Computed values

Compound & Space group & System & Method & Remark & Result & expt. \\
\hline
In3AlGa2S3Se3 & Cm & - & rVV10 & - & volume 26 Å³/atom & - \\
SnGeBi$_{4}$Te$_{8}$ & - & 2D sheet & HSE06@PBE & - & calculated smallest direct gap 1.278 eV & - \\
monoclinic NaOH & P21/m & +1% biaxial strain in the (001) plane & r2SCAN & - & lowest optical phonon at the zone centre (negative if imaginary) -268.0 cm⁻¹; mean electronic relative permittivity 2.234; long-wavelength refractive index (mean over directions) 1.495 & unstrained NaOH (orthorhombic, Cmcm): refractive index 1.457 (at 589 nm, least principal value) \\
monoclinic TaNbO$_{5}$ & P2$_{1}$/m & -3% isotropic strain within the (001) plane & PBEsol & - & volume 13 Å³/atom & - \\
SrBaZr2O6 & P4/mmm & - & PBE0 & doubtful: it includes the strain energy of another functional's geometry & energy relative to the Amm2 order 1.907 meV/atom & - \\
tetragonal In$_{2}$GaAs$_{3}$ & I$\bar{4}$m2 & -1.2% isotropic strain within the (001) plane & PBE+D4 & without LO-TO splitting & highest zone-center phonon 237 cm-1 & - \\
MoRu & P-6m2 & - & r2SCAN & doubtful: it includes the strain energy of another functional's geometry & energy relative to the Amm2 structure -96.15 meV/atom & - \\
high quartz (SiO$_{2}$) & - & shear strain of +1.5% between the [1$\bar{1}$00] and [11$\bar{2}$0] directions & PBEsol & - & calculated smallest direct gap 5.798 eV & unstrained SiO2 (P42/mnm): optical gap 8.75 eV (single crystal, 290 K, optical absorption threshold) \\
β-Ge3N4 & P63/m & started as P63/m & HSEsol & - & calculated smallest direct gap 3.670 eV & - \\
BiSBr & - & 2D sheet, ε$_{biax}$ = +0.75% in plane & PBEsol & - & energy relative to the unstrained cell 0.642 meV/atom; mean in-plane stress, positive in tension 0.465 N/m & - \\
Zr3NbMo2N6 & Cm & -0.5% biaxial strain in the (010) plane & r2SCAN & - & density of states within about 0.4 eV of the Fermi level 0.226 states/eV per atom; energy relative to the unstrained cell 1.141 meV/atom; mean in-plane stress, positive in tension -3.032 GPa & - \\
CdTeMoO6 & - & sheet, +3% uniaxial strain in its plane, at right angles to a shortest lattice vector, other dimensions held & r2SCAN & - & energy relative to the unstrained cell 3.067 meV/atom; uniaxial stress, positive in tension 2.581 N/m & - \\